Task: estimate the r²SCAN result for rhombohedral P₄Sr₃Y₂ (space group R3).
Answer: V/N 26.6 Å3/atom

Task: estimate the r²SCAN result for tetragonal Fe₅MgNb₄Sb₅ (space group I-4).
Answer: V/N 17.9 Å3/atom

Task: estimate the r²SCAN result for orthorhombic Tb₃V (space group Pnma).
Answer: V/N 28.3 Å3/atom

Task: estimate the r²SCAN result for triclinic BiILi₂O₅ (space group P-1).
Answer: V/N 13.4 Å3/atom

Q: What does r²SCAN give for Cs4NaPbNS3 (space group C2/m)?
A: The V/N is 39.5 Å3/atom.

Task: estimate the r²SCAN result for orthorhombic O₇TaTl₂Y (space group Cmmm) (non-spin-polarized).
Answer: V/N 13.4 Å3/atom

Task: estimate the r²SCAN result for rhombohedral AlO₂Pt₃ (space group R-3m).
Answer: V/N 12.4 Å3/atom

Q: What does r²SCAN give for orthorhombic AcO₃Pd (space group Pnma)?
A: The V/N is 13.6 Å3/atom.

Q: What does r2SCAN+rVV10 give for Au2O3Se3S (space group P1)?
A: The V/N is 20.2 Å3/atom.

Task: estimate the r²SCAN result for monoclinic Cs₂I₆SnSr (space group C2/m).
Answer: V/N 47.2 Å3/atom

Q: What does r²SCAN give for Bi2O2Se (space group I4/mmm)?
A: The V/N is 18.6 Å3/atom.
Experiment gives it a volume of 18.49 Å³/atom (diffraction).

Q: What does r2SCAN+rVV10 give for CuAu-ordered AsGa₂Sb (space group P-4m2)?
A: The V/N is 25.4 Å3/atom.

Q: What does r²SCAN give for hexagonal Nb₃S₆Ti (space group P6₃22)?
A: The V/N is 18.2 Å3/atom.

Task: estimate the r²SCAN result for BaAl2O3(TeO3) (space group P-1).
Answer: V/N 16.4 Å3/atom

Task: estimate the r²SCAN result for tetragonal SiSrZr (space group P4/nmm).
Answer: V/N 26.9 Å3/atom

Task: estimate the r²SCAN result for orthorhombic AlN₅Zr₃ (space group Cmcm).
Answer: V/N 11.4 Å3/atom

Task: estimate the r²SCAN result for monoclinic FTa₅ (space group P2/c) (non-spin-polarized).
Answer: V/N 17.1 Å3/atom

Task: estimate the r²SCAN result for monoclinic BBa₂CuO₅ (space group P2₁/m) (non-spin-polarized).
Answer: V/N 16.1 Å3/atom

Q: What does r²SCAN give for monoclinic Ca₂O₄Zr (space group P2₁/c)?
A: The V/N is 14.1 Å3/atom.

Task: estimate the r2SCAN+rVV10 result for triclinic Au₃P₄Sc₂ (space group P-1).
Answer: V/N 20.8 Å3/atom

Q: What does r2SCAN+rVV10 give for orthorhombic As₃Cr₂In (space group Pmn2₁)?
A: The V/N is 20.0 Å3/atom.

Task: estimate the r2SCAN+rVV10 result for orthorhombic CFGaO₃ (space group Pnnm).
Answer: V/N 11.0 Å3/atom

Q: What does r2SCAN+rVV10 give for monoclinic AlMgOP (space group P2)?
A: The V/N is 15.4 Å3/atom.

Q: What does r²SCAN give for tetragonal H₆IrMgNa (space group P4/nmm)?
A: The V/N is 9.1 Å3/atom.